* AgCu<sub>2</sub>TiW(110) slab in I4mm, No. 107, slab thickness = 5.7 Å: DFT-r2SCAN computed band-gap energy 0.00 eV
* CdSe<sub>2</sub>Zn(11-20) slab in R3m, No. 160, slab thickness = 8.3 Å: WC computed band-gap energy 1.58 eV [expt.: bulk CdSe2Zn (alloy, F-43m): band gap = 2.1 eV (experimental value quoted from Adachi's 2009 compilation)]
* HfNTi(100) slab in Pmn2<sub>1</sub>, No. 31, slab thickness = 6.2 Å: DFT-PBE computed band-gap energy 0.00 eV
* HgPbSe<sub>2</sub> in R3m, No. 160, 2D sheet, 2L: HSE06@PBE computed band-gap energy 0.75 eV
* YSc2N3 in C2/m, (010) surface, 4.9 Å film: DFT-PBE computed band-gap energy 0.00 eV
* Li<sub>2</sub>NbO<sub>6</sub>Ta in R3, No. 146: DFT-PBE computed band-gap energy 3.53 eV
* NbO<sub>4</sub>V in F222, No. 22: SCAN computed band-gap energy 0.00 eV
* SSeZn<sub>2</sub>(11-20) slab in R3m, No. 160, slab thickness = 7.8 Å: HSE06@PBE computed band-gap energy 3.26 eV